{"compound": "Sr2HfZrO6", "space_group": "P4/mmm", "method": "SevenNet-l3i5 (machine-learned potential)", "atomic volume [Å^3/atom]": 14.5}
{"compound": "LiCuIn2", "space_group": "F-43m", "method": "revPBE", "atomic volume [Å^3/atom]": 19.9}
{"compound": "Pt2Ni2SiGe3", "space_group": "Pm, no. 6", "method": "PBEsol", "atomic volume [Å^3/atom]": 14.4}
{"compound": "CsCl-type cesium iodide", "space_group": "Pm-3m, no. 221", "system": "biaxial ε∥ = -3.6%, (110) plane", "method": "PBE", "atomic volume [Å^3/atom]": 48.6, "observed": "unstrained CsI (Pm-3m): volume = 47.62 Å³/atom (diffraction)"}
{"compound": "PbSn2Se3", "space_group": "P-3m1, no. 164", "method": "PBEsol", "atomic volume [Å^3/atom]": 26.9}
{"compound": "cubic lead titanate", "method": "PBE", "atomic volume [Å^3/atom]": 12.5, "observed": "PbTiO3 (P4mm): volume = 12.66 Å³/atom (90 K, diffraction)"}
{"compound": "ScAl3N4", "space_group": "P-43m, no. 215", "method": "MACE-MPA-0 (machine-learned potential)", "atomic volume [Å^3/atom]": 11.6}
{"compound": "WMo2N3", "space_group": "C2/m, no. 12", "system": "C2/m ordering, 33% unlike pairs", "method": "r2SCAN", "atomic volume [Å^3/atom]": 10.0}
{"compound": "Cu6AlGe", "space_group": "Pmm2, no. 25", "method": "PBEsol", "atomic volume [Å^3/atom]": 12.1}
{"compound": "InAlN2", "space_group": "Cm, no. 8", "system": "biaxial ε∥ = +2.4%, (100) plane", "method": "r2SCAN", "atomic volume [Å^3/atom]": 13.2}
{"compound": "strontium nitride hydride", "space_group": "R-3m, no. 166", "method": "PBE+D4", "atomic volume [Å^3/atom]": 19.6}
{"compound": "magnesium orthogermanate", "space_group": "P-3m1, no. 164", "system": "[11-20] axis strained uniaxially by -0.8%", "method": "r2SCAN", "atomic volume [Å^3/atom]": 10.9, "observed": "unstrained Mg2GeO4 (Fd-3m): volume = 10.01 Å³/atom (diffraction)"}
{"compound": "Sn2CGe", "space_group": "Cm, no. 8", "method": "PBEsol", "atomic volume [Å^3/atom]": 22.0}
{"compound": "Sc3C2F", "space_group": "P-3m1, no. 164", "system": "P-3m1 ordering, 17% unlike pairs", "method": "r2SCAN", "atomic volume [Å^3/atom]": 13.4}
{"compound": "Ti2RuAl3", "space_group": "I-4m2", "system": "+1.2% biaxial strain in the (001) plane", "method": "PBEsol", "atomic volume [Å^3/atom]": 15.5}
{"compound": "potassium tetrachloropalladate(II)", "space_group": "P4/mmm, no. 123", "method": "SCAN", "atomic volume [Å^3/atom]": 28.7, "observed": "volume = 28.77 Å³/atom (diffraction)"}
{"compound": "InGa2As2Sb", "space_group": "P3m1, no. 156", "system": "biaxial ε∥ = -1%, (10-10) plane", "method": "LDA", "atomic volume [Å^3/atom]": 25.5}
{"compound": "NbMoReWS8", "space_group": "Pmm2, no. 25", "system": "biaxial ε∥ = +1%, (010) plane", "method": "r²SCAN+D3(BJ)", "atomic volume [Å^3/atom]": 18.2}
{"compound": "CoPd", "space_group": "Pm-3m, no. 221", "method": "LDA", "atomic volume [Å^3/atom]": 12.5}
{"compound": "Li6NBr3", "space_group": "I4/m, no. 87", "method": "CHGNet 0.3.0 (machine-learned potential)", "atomic volume [Å^3/atom]": 18.0, "observed": "Li6NBr3 (Fm-3m): volume = 17.59 Å³/atom (diffraction)"}
{"compound": "Ga6PAs2Sb3", "space_group": "Pm, no. 6", "system": "[001] axis strained uniaxially by +0.75%", "method": "PBE", "atomic volume [Å^3/atom]": 26.3}
{"compound": "Mo3ZrS8", "space_group": "P-6m2, no. 187", "method": "rev-vdW-DF2", "atomic volume [Å^3/atom]": 18.9}
{"compound": "HfZrO4", "space_group": "P-4m2", "system": "-3% biaxial strain in the (001) plane", "method": "r2SCAN", "atomic volume [Å^3/atom]": 10.6}
{"compound": "SrMo2Cr2O9", "space_group": "I4/mmm, no. 139", "method": "PBE+U", "atomic volume [Å^3/atom]": 14.1}